{"compound": "H3C–Si(O)(O)–CH2–Si–H dimers at +0.5% strain", "method": "DFT (PBE)", "sum of the strain and steric energies [eV per dimer]": 0.77, "ionization energy [eV]": 3.75}
{"compound": "CsBaSrPt intermetallic", "space_group": "No. 156", "method": "r²SCAN+rVV10", "atomic volume [Å3/atom]": 53.0}
{"compound": "BaAcTl2 intermetallic", "space_group": "No. 225", "system": "(2 1 1) face", "method": "r²SCAN+rVV10", "γ_surf [J m-2]": 0.70}
{"compound": "hexagonal potassium hexafluorosilicate", "space_group": "No. 186", "method": "r2SCAN meta-GGA", "atomic volume [Å3/atom]": 13.8, "lab value": "volume = 14.16 Å³/atom (diffraction)"}
{"compound": "CdBrCl", "space_group": "No. 33", "system": "hydrogen interstitial defect", "method": "the study of a defect in DD-RSH-CAM (on r²SCAN+rVV10's structures)", "donor level below the CBM (DD-RSH-CAM) [eV]": 0.33, "DD-RSH-CAM acceptor ionisation energy of the defect, measured from the valence band edge [eV]": 4.15, "distance of the deepest charge transition level from the closer band edge, calculated with DD-RSH-CAM [eV]": 0.33}
{"compound": "Sn in Al30Ga16B2N48", "method": "HSE (32% exact exchange) with Kumagai-Oba charge correction", "depth of the (+1/−1) charge-state transition level [eV]": 0.281, "correlation energy (U) [eV]": -0.0548, "optical ionization energy [eV]": 1.46}
{"compound": "delafossite silver cobalt oxide", "space_group": "No. 166", "method": "r2SCAN meta-GGA", "calculated density [g/cm3]": 7.59, "energy above the lowest-energy combination of other phases [meV/atom]": -112, "cohesive energy [eV atom⁻¹]": 4.32}
{"compound": "TbSeS", "space_group": "P21/c", "method": "r2SCAN meta-GGA", "remark": "4f moments left out", "net spin moment [μ_B/atom]": 0.00}
{"compound": "Ba3Al8 intermetallic", "space_group": "No. 139", "method": "DFT (PBE)", "atomic volume [Å3/atom]": 26.7}
{"compound": "(Ba, O) defect pair in the Ga18In18N36 layer (d = 5 nm)", "method": "VASP (HSE06 on PBE+U geometries)", "transition level referenced to the VBM [eV]": 0.6823, "capture barrier for electrons [eV]": 0.126}
{"compound": "sodium lanthanum beryllium nitride NaLaBe4N4", "space_group": "No. 125", "method": "r2SCAN meta-GGA", "atomic volume [Å3/atom]": 11.1}
{"compound": "NbSe2Cl2", "space_group": "P-1", "method": "HSE06+D3", "atomic volume [Å3/atom]": 22.4, "lab value": "volume = 23.68 Å³/atom (diffraction)"}